crystal & symmetry & case & functional & remark & result & observed \\
\hline
As2Se3 & #62 & - & LDA (VWN) & - & m_e* 0.29 mₑ & As2Se3 (phase not stated): electron mass = 0.36 m_e \\
HfVBr6 & P-31m & spins parallel & rev-vdW-DF2 & - & highest spin moment of any atom 2.459 μ_B & - \\
MnFe2Si & #123 & - & optPBE-vdW & - & net magnetic moment μ 1.49 Bohr magnetons per atom & MnFe2Si (Fm-3m): saturation moment per atom = 0.4625 μB (2 K, spontaneous magnetization) \\
O1-NiO2 & P-3m1 & +0.8% uniaxial strain along [1-100] & PET-OMAD-S+D3(BJ) (machine-learned potential) & - & cell volume per atom 9.7 A^3/atom & - \\
LiCaFeO3 & C2 & - & DFT-PBEsol & doubtful: it relaxed to a cell whose proportions differ from the given one's by over 8% & hole eff. mass (directional harmonic avg.) 3.109 mₑ; highest spin moment of any atom 3.779 μ_B & - \\
Rb2SCl4Br2 & #139 & - & DFT-HSE06 & - & m_e* 0.55 mₑ & - \\
YIn2AlAs4 & I4/mmm & - & DFT-PBEsol & - & enthalpy of formation -0.39 eV per atom & - \\
C12H7NO3 & #2 & - & HSE06+D3 & - & computed lowest direct bandgap 3.064 eV & - \\
Lu2S2Te & #71 & - & PET-OMat-S (machine-learned potential) & - & Voigt–Reuss–Hill shear modulus 26.25 GPa; Young's modulus (Voigt–Reuss–Hill average) 66.89 GPa; VRH Poisson's ratio 0.274; longitudinal acoustic velocity (polycrystalline average) 3.653 km s⁻¹; shear sound speed (polycrystalline) 2.037 km s⁻¹; Debye temperature from elastic wave velocities 221.2 K & - \\
HfSb & #129 & - & PET-OMat-S (machine-learned potential) & - & enthalpy of formation -0.46 eV per atom & - \\
CoNi5 & #65 & - & DFT-r2SCAN & - & density of electronic states g(E) within roughly 0.2 eV on either side of the Fermi level 1.061 states/eV per atom; degree of spin polarisation around E_F -73.05 %; highest spin moment of any atom 1.935 μ_B & - \\
Ga2AlBP3Sb & #156 & (0001) biaxial strain, ε_∥ = +1.5%, ε_⊥ = 0 & PET-MAD-S 1.6 (machine-learned potential) & - & elastic strain energy 4.842 meV per atom; direction-averaged in-plane stress σ_ip (positive for tension) 2.516 GPa & - \\